In experiments on LaTaO4 (Cmc21), the volume is 13.63 Å³/atom (diffraction). According to SevenNet-0 (machine-learned potential), lanthanum tantalate (space group P-4m2) has a volume of 12.5 Å³/atom.